DFT results

We ran DFT-HSE06 on a random alloy of Hf0.952Pt0.048Se2 (P-3m1) and found that its calculated bandgap energy is 1.19 eV. When undoped FeCrO3 (alloy, R-3c) is measured, the band gap is 1.67 eV (diffuse reflectance at room temperature). We ran DFT-HSE06 on a disordered solid solution of FeCrO3 (R-3c, no. 167) and found that its calculated bandgap energy is 3.06 eV.